DFT results

crystal, space group, case, method, remark, result, measured
ordered Zr₀.₅Ti₀.₅S₃, -, "2D sheet, strained +4.5% along both in-plane axes", DFT-PBE, doubtful, valence band maximum below the vacuum level 5.8 eV, -
SnZrBi2Br2, -, sheet, MS2, doubtful, N(E) within ~0.2 eV of E_F 0.412 states/eV per atom, -
WSeTe, -, "sheet, +1% biaxial strain in its plane", DFT-PBEsol, -, calculated electronic band gap 1.4 eV, -
RuCoAl₂ intermetallic, #123, -, DFT-PBEsol, -, c13 144.3 GPa; c33 342.4 GPa; c44 134.2 GPa; Hill-averaged Poisson ratio 0.258; polycrystalline longitudinal sound velocity 7.060 km s⁻¹; transverse sound velocity v_t of the polycrystalline aggregate 4.031 km s⁻¹, -
Fe₆CoPd intermetallic, #38, -, PET-OMat-S (machine-learned potential), -, formation energy 0.0 eV/atom, -
AsI3, R-3, -, r²SCAN+D3(BJ), -, cell length a 7.193 Å; c lattice constant 20.66 Å; ρ_calc 4.904 g cm⁻³, "a = 7.19, c = 21.36 Å (trigonal, D0_5 type), density = 4.73 g/cm³ (hexagonal, 298 K)"
MnFe₄Ni₅ intermetallic, #10, -, MACE-MPA-0 (machine-learned potential), -, lowest optical-branch frequency at the BZ center (negative for an imaginary mode) 115.8 cm^-1, -
zincblende gallium arsenide, #216, -, DFT-PBE, -, atomic volume 24 Å³ per atom, volume = 22.59 Å³/atom (diffraction)
NbCu₂N₂Br, #187, -, PET-MAD-S 1.6 (machine-learned potential), -, atomic volume 13 Å³ per atom, -
magnesium cadmium zinc oxide (Mg₃CdZn₂O₆), #156, [112̄0] axis strained uniaxially by +1%, SevenNet-l3i5 (machine-learned potential), -, atomic volume 13 Å³ per atom, -
manganese(III) chloride, -, 2D sheet, HSE03, -, total magnetic moment per atom 0.2 μB per atom, -
InSbNi₂O₆, #146, biaxially strained by -1% in the (0001) plane, DFT-r2SCAN, -, largest single-site spin moment (m_max) 1.595 μB, "unstrained InSbNi2O6 (trigonal corundum-related Ni3TeO6 type, R3): ordered moment = 1.89 μB (for Ni, 1.7 K, neutron powder diffraction)"
ordered In₀.₅Ga₀.₅As, #156, -, DFT-PBE, -, bulk elastic modulus 54 GPa, -
ruthenium platinum nickel silicide (RuPt₂NiSi₄), #6, -, DFT-PBE, -, N(E) within ~0.2 eV of E_F 0.390 states/eV per atom; largest single-site spin moment (m_max) 0.000 μB, -
V3PdCu3Mg, P4mm, -, PET-MAD-S 1.6 (machine-learned potential), -, c44 80.88 GPa, -
lithium silver bromide (Li₄AgBr₅), #139, under 2 GPa, DFT-PBEsol, -, calculated electronic band gap 1.5 eV, -
CsCl-type ErZn, -, -, DFT-r2SCAN, -, atomic volume 22 Å³ per atom, -
GeSi3O8, C2/m, +1.6% biaxial strain in the (001) plane, DFT-PBEsol, -, atomic volume 8 Å³ per atom, -
Ba2TiSnO6, Fm-3m, -, DFT-HSE06, -, calculated electronic band gap 4.3 eV, -
SnCd₇S₄Se₄, #65, -, DFT-r2SCAN, doubtful: it includes the strain energy of another functional's geometry, formation energy -0.6 eV/atom, -
PbFe2ZrO6, R3, -, DFT-PBEsol, -, ρ_calc 7.175 g cm⁻³; average distance from each atom to its closest neighbor 2.010 Å; cell length a 5.386 Å; c lattice constant 13.99 Å; mean distance between the zirconium site and the 6 closest atoms 2.118 Å, -
Sb₂Se₂Te, #166, -, r²SCAN+rVV10, -, calculated electronic band gap 0.6 eV, -
TiRu₂Al intermetallic, #123, [001] axis strained uniaxially by +2%, DFT-PBEsol, -, atomic volume 14 Å³ per atom, -
Zr3CN, R3c, -, DFT-r2SCAN, doubtful: it includes the strain energy of another functional's geometry, formation energy -1.2 eV/atom, -